Calculated properties

| formula | symmetry | system | method | remark | formation energy per atom [eV atom⁻¹] | expt. |
|---|---|---|---|---|---|---|
| triclinic SnGeBi2Te5 | P1, triclinic | - | PBEsol | - | -0.16 | - |
| cubic SrSi2 | P4_332, cubic | - | PET-MAD-S 1.6+D3(BJ) (machine-learned potential) | - | -0.45 | SrSi2 (I41/amd): formation enthalpy = -120.9 kJ/mol (298 K, Knudsen effusion mass spectrometry and weight loss) |
| orthorhombic Pd2SiGe | Pmc2_1, orthorhombic | - | r2SCAN | doubtful: it includes the strain energy of another functional's geometry | -0.45 | - |
| trigonal InGaBi2 | P3m1, trigonal | - | PBE+D3 | doubtful: it includes the strain energy of another functional's geometry | 0.04 | - |
| monoclinic GeSiP2 | Cm, monoclinic | two-dimensional crystal, 1 layer | PET-OMat-S+D3(BJ) (machine-learned potential) | - | 0.00 | - |
| orthorhombic AgAuS | Cmcm, orthorhombic | - | WC | doubtful: it includes the strain energy of another functional's geometry | 0.10 | - |
| NiPdGe | P-62m | - | SevenNet-0 (machine-learned potential) | - | -0.35 | - |
| monoclinic Sn2AuAg4In5 | Cm, monoclinic | - | PBE | - | -0.01 | - |
| orthorhombic HfZr2Ti3NiAl2 | Amm2, orthorhombic | - | PBEsol | - | -0.28 | - |
| monoclinic KNaAg2Se2 | Cm, monoclinic | - | PBE+D3 | doubtful: it includes the strain energy of another functional's geometry | -0.62 | - |
| orthorhombic Ga2Al3P2As3 | Imm2, orthorhombic | - | PET-OMat-S+D3(BJ) (machine-learned potential) | - | -0.41 | - |
| Ta3Nb3S4O4 | Pm | - | PBEsol | - | -1.58 | - |
| monoclinic MgCdZnCuO4 | Pm, monoclinic | - | r2SCAN | doubtful: it includes the strain energy of another functional's geometry | -1.49 | - |
| orthorhombic AgInSeS | I2_12_12_1, orthorhombic | - | SevenNet-0 (machine-learned potential) | - | -0.43 | - |
| LaYC2I2 | Cm | sheet, 1 layer | WC | doubtful: it includes the strain energy of another functional's geometry | -1.05 | - |
| cubic PtCu3 | Pm-3m, cubic | - | PET-MAD-S 1.6 (machine-learned potential) | - | -0.16 | formation enthalpy = -43.2 kJ/mol |